{"compound": "HfTiS4", "space_group": "P-3m1", "system": "+2% biaxial strain in the (0001) plane", "method": "r²SCAN+D3(BJ)", "cell volume per atom [Å³/atom]": 21.3}
{"compound": "Cd3H4O5", "space_group": "#164", "method": "PBEsol+D3", "cell volume per atom [Å³/atom]": 9.9}
{"compound": "Pt2NiCu9", "space_group": "#123", "system": "(110) in-plane biaxial strain of -1%", "method": "PW91", "cell volume per atom [Å³/atom]": 12.3}
{"compound": "bcc elemental tantalum", "experiment": "volume = 18.01 Å³/atom (diffraction)", "method": "MS2", "cell volume per atom [Å³/atom]": 17.6}
{"compound": "MnSe (manganese monoselenide)", "space_group": "#194", "experiment": "MnSe (P63mc): volume = 24.70 Å³/atom (diffraction)", "method": "PET-OMat-S (machine-learned potential)", "cell volume per atom [Å³/atom]": 19.1}
{"compound": "VMn2Si", "space_group": "#225", "method": "PBEsol", "cell volume per atom [Å³/atom]": 11.0}
{"compound": "Ca6ZrO8", "space_group": "#225", "method": "PBEsol", "cell volume per atom [Å³/atom]": 14.3}
{"compound": "Pd2Na", "space_group": "P63/mmc", "method": "PBE", "cell volume per atom [Å³/atom]": 18.3}
{"compound": "TiNb2TaO8", "space_group": "#6", "method": "SevenNet-0 (machine-learned potential)", "cell volume per atom [Å³/atom]": 11.9}
{"compound": "LaLuAl2O6", "space_group": "P-3m1", "system": "+1.5% biaxial strain in the (11-20) plane", "method": "MACE-MPA-0 (machine-learned potential)", "cell volume per atom [Å³/atom]": 12.6}
{"compound": "Al5InN6", "space_group": "#12", "method": "PBEsol", "cell volume per atom [Å³/atom]": 9.1}
{"compound": "Zn3P2 (trizinc diphosphide)", "space_group": "#224", "experiment": "Zn3P2 (P42/nmc): volume = 18.59 Å³/atom (diffraction)", "method": "SevenNet-l3i5 (machine-learned potential)", "cell volume per atom [Å³/atom]": 18.7}
{"compound": "WGeO4", "space_group": "Pnna", "method": "r²SCAN+rVV10", "cell volume per atom [Å³/atom]": 12.9}
{"compound": "GaAl2Sb3", "space_group": "#156", "method": "LDA", "cell volume per atom [Å³/atom]": 28.2}
{"compound": "NbMo2CN2", "space_group": "#187", "system": "(11-20) in-plane biaxial strain of -0.5%", "method": "PET-OMat-S (machine-learned potential)", "cell volume per atom [Å³/atom]": 10.5}
{"compound": "MoReTe4", "space_group": "#187", "system": "1.5 GPa", "method": "PBE+D3(BJ)", "cell volume per atom [Å³/atom]": 23.1}